MACE-MPA-0 (machine-learned potential) gives rhombohedral Na2PbSnCl6 (No. 146) a formation energy per atom of -1.50 eV atom⁻¹.

PET-OMat-S (machine-learned potential) predicts that tetragonal ordered AgI0.25Cl0.25Br0.5 (No. 82) has a formation energy per atom of -0.47 eV atom⁻¹.

PET-OMat-S (machine-learned potential) predicts that monoclinic Cu2CdSiSSe3 (No. 8) has a formation energy per atom of -0.41 eV atom⁻¹.

PBEsol predicts that SrCaRu2P2 (Imma) has a formation energy per atom of -0.87 eV atom⁻¹.

OFR2 gives orthorhombic Mo2WSi6 (No. 21) (remark: doubtful: it includes the strain energy of another functional's geometry) a formation energy per atom of -0.36 eV atom⁻¹.

r²SCAN gives Os2AlInO8 (P-1) (remark: doubtful) a formation energy per atom of -1.67 eV atom⁻¹.

RPA@r²SCAN gives cubic LiCu2Si (No. 225) a formation energy per atom of -0.18 eV atom⁻¹.

HSE06 gives trigonal CdZn5S5Se (No. 156) a formation energy per atom of -0.88 eV atom⁻¹.

optB86b-vdW gives tetragonal Ba2InO3F (No. 129) (remark: doubtful: it includes the strain energy of another functional's geometry) a formation energy per atom of -2.77 eV atom⁻¹.

Measurements on NaNO2 (Imm2) find a formation enthalpy of -359 kJ/mol (at 298 K). MACE-MPA-0 (machine-learned potential) gives NaNO2 (Amm2) (remark: doubtful: it relaxed to a cell whose proportions differ from the given one's by over 8%) a formation energy per atom of -0.97 eV atom⁻¹.

rVV10 gives MgFePt2 (P4/mmm) a formation energy per atom of -0.48 eV atom⁻¹.

PBEsol gives tetragonal InAlPBi (No. 115) a formation energy per atom of -0.05 eV atom⁻¹.

HSE06 gives rhombohedral ordered Mg0.25Hg0.5Zn0.25S (No. 160) a formation energy per atom of -0.74 eV atom⁻¹.

HSE06+D3(BJ) predicts that monoclinic SnPt2S2Te4 (No. 12) has a formation energy per atom of -0.48 eV atom⁻¹.

BEEF-vdW predicts that tetragonal ordered Hf0.25Ti0.75N (No. 139) has a formation energy per atom of -1.65 eV atom⁻¹.

PBEsol gives Na2Li2SSe (P4mm) a formation energy per atom of -1.19 eV atom⁻¹.

revTPSS predicts that trigonal MgScTa (No. 156) has a formation energy per atom of 0.19 eV atom⁻¹.

PBEsol gives tetragonal SrCa4Mg (No. 123) a formation energy per atom of -0.02 eV atom⁻¹.

PBEsol gives hexagonal RbScTe2 (No. 194) a formation energy per atom of -1.24 eV atom⁻¹.

As measured, CdTiO3 (phase not stated) has a formation enthalpy of -1231.8 kJ/mol (298 K). PBEsol predicts that rhombohedral CdTiO3 (No. 161) has a formation energy per atom of -2.31 eV atom⁻¹.

OFR2 predicts that tetragonal RhCu2Zn4 (No. 139) has a formation energy per atom of -0.20 eV atom⁻¹.

GAM predicts that Au2Ga2S3Se (C2) has a formation energy per atom of -0.34 eV atom⁻¹.

PBEsol gives InGaAl4P6 (P3m1) a formation energy per atom of -0.47 eV atom⁻¹.

r²SCAN predicts that hexagonal V4InZnC2 (No. 187) has a formation energy per atom of -0.46 eV atom⁻¹.

HSE06 predicts that orthorhombic VHfTaC3 (No. 44) has a formation energy per atom of -0.71 eV atom⁻¹.

PET-OMAD-S (machine-learned potential) gives orthorhombic MgCdZn4Se2Te4 (No. 21) a formation energy per atom of -0.52 eV atom⁻¹.

PBEsol gives orthorhombic TiWSi2 (No. 31) a formation energy per atom of -0.46 eV atom⁻¹.

vdW-DF predicts that RbSi (P3m1) has a formation energy per atom of 0.03 eV atom⁻¹.

rev-vdW-DF2 predicts that NbRuAl (P-6m2) has a formation energy per atom of -0.26 eV atom⁻¹.

LDA gives monoclinic Ba2Nb2O7 (No. 12) a formation energy per atom of -3.11 eV atom⁻¹.

SevenNet-0 (machine-learned potential) gives rhombohedral ordered In0.6Ga0.4As0.4Sb0.6 (No. 160) a formation energy per atom of -0.17 eV atom⁻¹.

r²SCAN+D3(BJ) gives Zn3Se2Te (P3m1) (remark: doubtful: it includes the strain energy of another functional's geometry) a formation energy per atom of -0.71 eV atom⁻¹.